First-principles data

At the r2SCAN+D3(BJ) level, S (C2/c) (at 1.5 GPa) shows a volume of 22.4 Å³/atom. As measured, S (C2/c) at ambient pressure has a volume of 24.55 Å³/atom (163 K, diffraction).
According to WC, MoBaPO₆ (P312) has a largest spin moment on one atom of 0.738 μB.
At the DFT-HSE06 level, triclinic double perovskite strontium magnesium molybdate shows a calculated smallest direct gap of 3.613 eV and a median energy of the optical transitions of 9.308 eV. Experimentally, Sr2MgMoO6 (P-1) has an optical gap of 2.7 eV (at room temperature, from the onset of optical absorption).
At the DFT-PBEsol level, Pd₂Mo₃ (I4/mmm) shows a formation energy of 0.02 eV/atom.
According to DFT-PBEsol, Mn₂O₃ (manganese(III) oxide) (R3̄c) has a formation energy of -1.70 eV/atom. Experimentally, Mn2O3 (phase not stated) has a formation enthalpy of -959 kJ/mol (298 K).
According to TM, Li₃Pt₃Ca₅Sr (Cm) (at 1 gigapascals) (remark: doubtful: the average over energy may be far from the value at the Fermi level itself, and can even change the other way) has a density of states within about 0.4 eV of the Fermi level of 0.548 states/eV per atom.
According to rVV10, VMoNb₂S₈ (Pmm2) (remark: doubtful) has a spin polarisation near the Fermi level of -14.71 %.
At the DFT-PBEsol level, ErAuAg4 (F-43m) (remark: not the ground state; doubtful) shows a density of states within about 0.2 eV of the Fermi level of 1.917 states/eV per atom and a spin polarisation near the Fermi level of -70.80 %.
According to DFT-HSE06, Sn₃HfS₇Se (R3m) has a lattice constant a of 7.446 Å, a lattice constant c of 17.95 Å, a density of 4.844 g/cm³, a mean distance to the nearest neighbour of 2.571 Å, a shortest distance from S to its first shell of neighbours of 2.559 Å and a longest distance from S to its first shell of neighbours of 2.579 Å.
At the rev-vdW-DF2 level, NbS₂ (niobium disulfide) (P6̄m2) (at 2 gigapascals) shows a volume of 19.7 Å³/atom.
At the DFT-r2SCAN level, PbBa₄O₅ (I4) (at the lattice parameters of Sr₄PbO₅) shows a calculated smallest direct gap of 2.638 eV.
According to DFT-PBEsol, ordered Mg₀.₅Zn₀.₅CuO₂ (Pmm2) (100% unlike-species pairs, Pmm2 ordering) has a volume of 10.8 Å³/atom.
According to SCAN+rVV10, NiAgF4 (Cmmm) has a magnetic moment of 0.17 μB/atom.
At the PET-OMat-S (machine-learned potential) level, SnCdZn₆Ca₈ (Cmmm) shows a volume of 26.0 Å³/atom.
At the PBE0 level, AgBiTe₂ (silver bismuth telluride) (R3̄m) (input structure in space group P3̄m1) shows an energy relative to the R3m structure of -92.91 meV/atom.
At the PET-OMat-S (machine-learned potential) level, ordered GaAs₀.₈₇₅Sb₀.₁₂₅ (I4̄2m) shows a volume of 24.6 Å³/atom.